{"formula": "hexagonal YGaCO", "sg": "P6_3mc, #186", "xc": "MACE-MPA-0+D3(BJ) (machine-learned potential)", "lowest zone-centre optic mode frequency (negative when imaginary) [1/cm]": 68.04}
{"formula": "CsCl-type YAl", "xc": "DFT-HSE06", "computed energy gap [eV]": 0.00}
{"formula": "monoclinic InSn2", "sg": "C2/m, #12", "xc": "DFT-r2SCAN", "DOS within ~0.2 eV of EF [states/eV per atom]": 0.503, "average vF [10⁵ m/s]": 11.38, "intraband plasma frequency ωp (isotropic average) [eV]": 10.00, "direction-averaged ρλ [10⁻¹⁶ Ω m²]": 7.168}
{"formula": "Nb2WB6", "sg": "R-3m", "case": "on the lattice of Mo2WB6", "xc": "rSCAN", "computed energy gap [eV]": 0.00}
{"formula": "hexagonal MgAgSn", "sg": "P6_3/mmc, #194", "xc": "MACE-MPA-0 (machine-learned potential)", "remark": "without LO-TO splitting", "highest-frequency Γ mode without LO–TO splitting [1/cm]": 221}
{"formula": "cubic TaCo2In", "sg": "Fm-3m, #225", "xc": "DFT-r2SCAN", "remark": "without LO-TO splitting", "highest-frequency Γ mode without LO–TO splitting [1/cm]": 217}
{"formula": "B2 WMo", "sg": "Pm-3m", "xc": "EAM (force field)", "volume per atom [A^3/atom]": 15.9}
{"formula": "Zn2GaPN4", "sg": "I-4", "xc": "PET-MAD-S 1.6 (machine-learned potential)", "remark": "without LO-TO splitting", "highest-frequency Γ mode without LO–TO splitting [1/cm]": 869}
{"formula": "tetragonal Ti3Fe2Ga", "sg": "P4/mmm, #123", "xc": "AM05", "DOS within ~0.2 eV of EF [states/eV per atom]": 0.718}
{"formula": "trigonal Tl2Te", "sg": "P-3m1, #164", "xc": "DFT-HSE06", "volume per atom [A^3/atom]": 37.7, "experiment": "Tl2Te (C2/c): volume 32.68 Å³/atom (293 K, diffraction)"}
{"formula": "rhombohedral Cd4Zn3S7", "sg": "R3m, #160", "xc": "revPBE0+SOC", "computed lowest direct bandgap [eV]": 3.074}
{"formula": "ZnCdHg2SeS2Te", "sg": "Pm", "xc": "PET-OMat-S (machine-learned potential)", "Hill shear modulus [GPa]": 15.74, "Hill-averaged Young's modulus [GPa]": 42.37, "largest normal-mode wavenumber at the simulation cell's Brillouin-zone center [1/cm]": 248.9, "ΔE_mix vs. Pm Cd2Hg2SeS2Te and Pm Zn2Hg2SeS2Te [meV per atom]": 1.487, "Hill-averaged Poisson ratio": 0.346, "isotropic aggregate VP [km s⁻¹]": 3.266}
{"formula": "rhombohedral HgMg3S3Te", "sg": "R3m, #160", "xc": "SevenNet-l3i5 (machine-learned potential)", "remark": "without LO-TO splitting", "highest-frequency Γ mode without LO–TO splitting [1/cm]": 344}
{"formula": "tetragonal TaGe2", "sg": "I4/mmm, #139", "xc": "DFT-PBEsol", "DOS within ~0.2 eV of EF [states/eV per atom]": 0.273, "average vF [10⁵ m/s]": 7.889}
{"formula": "BaCaGe4Se10", "sg": "P1", "xc": "DFT-PBEsol", "remark": "without LO-TO splitting", "highest-frequency Γ mode without LO–TO splitting [1/cm]": 302}
{"formula": "monoclinic Ca2BiNbO6", "sg": "C2/m, #12", "xc": "MACE-MPA-0 (machine-learned potential)", "remark": "without LO-TO splitting", "highest-frequency Γ mode without LO–TO splitting [1/cm]": 691}
{"formula": "hexagonal ScRhGa", "sg": "P-6m2, #187", "xc": "DFT-PBEsol", "DOS within ~0.2 eV of EF [states/eV per atom]": 0.664, "average vF [10⁵ m/s]": 4.489, "Hill shear modulus [GPa]": 34.93, "Hill-averaged Young's modulus [GPa]": 96.36, "elastic stiffness constant C11 [GPa]": 232.4, "elastic stiffness constant C12 [GPa]": 176.2}
{"formula": "tetragonal Ti2NiPd", "sg": "P4mm, #99", "xc": "v2-sregTM", "computed energy gap [eV]": 0.00}
{"formula": "trigonal Ir3P3I5Cl", "sg": "P31m, #157", "xc": "HSE06+D3(BJ)", "computed energy gap [eV]": 0.88}
{"formula": "NiAs-type MgSe", "xc": "TASK", "computed energy gap [eV]": 4.60, "experiment": "MgSe (zinc blende, F-43m): band gap 4.05 eV (300 K)"}
{"formula": "fluorite-type BaBr2", "sg": "Fm-3m", "xc": "HSE06+D3", "volume per atom [A^3/atom]": 37.8, "experiment": "BaBr2 (Pnma): volume 33.90 Å³/atom (diffraction)"}
{"formula": "orthorhombic BN", "sg": "Fmm2, #42", "xc": "DD-RSH-CAM", "computed energy gap [eV]": 5.90, "experiment": "BN (phase not stated): band gap 6.4 eV (300 K, indirect)"}
{"formula": "tetragonal AgCd2AlTe4", "sg": "I-42m, #121", "case": "+3% biaxial strain parallel to (001), zero out-of-plane strain", "xc": "TM", "computed lowest direct bandgap [eV]": 1.012}
{"formula": "orthorhombic Cu2HgSnSe2Te2", "sg": "Fmm2, #42", "case": "-0.5% uniaxial strain parallel to [010]", "xc": "DFT-r2SCAN", "lowest zone-centre optic mode frequency (negative when imaginary) [1/cm]": 32.11}